Computed values

Within HSE06@PBE, an isolated sheet of GaTe (+3% uniaxial strain in its plane, at right angles to a shortest lattice vector) is found to have a computed lowest direct bandgap of 2.036 eV.
Sc2GaAlO6 [P-6m2] was studied in DFT (PBEsol), where its computed lowest direct bandgap equals 3.414 eV.
Measurements on SnS2 (CdI2 type, P-3m1) find a smallest direct gap of 2.88 eV (single crystal, forbidden direct transitions, optical absorption). SnS2 [P6_222, No. 180] was studied in HSE06 hybrid DFT, where its computed lowest direct bandgap equals 1.800 eV.
Within HSE06@PBE, an isolated sheet of GeTe (+1.5% biaxial strain in its plane) is found to have a computed lowest direct bandgap of 1.121 eV.
Within DFT (PBEsol), YAlO3 [Imma, No. 74] (-2% biaxial strain in the (001) plane) is found to have a computed lowest direct bandgap of 4.220 eV.
When CuScO2 (3-layer polytype, R-3m) is measured, the optical gap is 3.88 eV (powder, UV-vis absorption spectra). 2H-CuScO2 [P6_3/mmc, No. 194] was studied in HSEsol, where its computed lowest direct bandgap equals 3.804 eV.
BAlP2 [R3m, No. 160] was studied in DFT (PBEsol), where its computed lowest direct bandgap equals 1.456 eV.
Within DFT (PBEsol), Mg2GeSiP4 [I-4, No. 82] (at 10 GPa) is found to have a computed lowest direct bandgap of 0.277 eV.
Within HSE06@PBE, ZrHf2N4 [R3m, No. 160] is found to have a computed lowest direct bandgap of 2.091 eV.
HfZrGe2O8 [I-4] (+3% biaxial strain in the (001) plane) was studied in HSE06@PBE, where its computed lowest direct bandgap equals 5.461 eV.
CsSnF3 [Pm-3m] was studied in WC, where its computed lowest direct bandgap equals 1.408 eV.
Within DFT-LDA, SrPbF4 [R-3m, No. 166] is found to have a computed lowest direct bandgap of 4.825 eV.
Within HSE03, K2TaVO6 [P4/mmm] (on the lattice of K2TaNbO6) is found to have a computed lowest direct bandgap of 1.241 eV.
Within HSE06@PBE, KLaHf2O6 [Fm-3m, No. 225] (remark: doubtful) is found to have a computed lowest direct bandgap of 6.327 eV.
As measured, unstrained SnSe (orthorhombic layered Pmcn, Pnma) has a smallest direct gap of 1.05 eV (300 K, polarised white-light reflection/transmission). α-SnSe [Pnma] (+1.5% uniaxial strain along [100]) was studied in GW (G0W0@PBE) (remark: doubtful: the k-points may have missed a band edge, or a crossing of bands), where its computed lowest direct bandgap equals 0.934 eV.
Measurements on unstrained InS (orthorhombic, Pnnm) find a smallest direct gap of 2.58 eV (single crystal, 10 K, optical absorption). Within MS2, InS [Pnnm, No. 58] (+3% shear strain between [100] and [001]) is found to have a computed lowest direct bandgap of 2.029 eV.
KLaSiS4 [P2_1/m, No. 11] (-1.5% uniaxial strain along [100]) was studied in HSE06@PBE, where its computed lowest direct bandgap equals 3.891 eV.
HfSiC2 [R3m, No. 160] (+0.75% biaxial strain in the (0001) plane) was studied in mBJ, where its computed lowest direct bandgap equals 2.008 eV.
SnSSe [C2] was studied in HSEsol, where its computed lowest direct bandgap equals 1.234 eV.
ordered Hf0.5Ti0.5O2 [P-4m2, No. 115] (on the lattice of HfZrO4) was studied in GW (G0W0@PBE), where its computed lowest direct bandgap equals 3.671 eV.
Within DFT (PBEsol), BiAlO3 [P63/mmc] is found to have a computed lowest direct bandgap of 1.479 eV.
InAl2PAs2 [Imm2, No. 44] was studied in HSE06@PBE, where its computed lowest direct bandgap equals 2.066 eV.
ZrSiO4 [P2/c, No. 13] (at 8 GPa) was studied in DFT (PBE), where its computed lowest direct bandgap equals 3.820 eV.
When CaTiO3 (orthorhombic perovskite, Pnma) is measured, the smallest direct gap is 3.5 eV (Gamma-Gamma, approximate). cubic CaTiO3 was studied in HSE06 hybrid DFT, where its computed lowest direct bandgap equals 3.890 eV.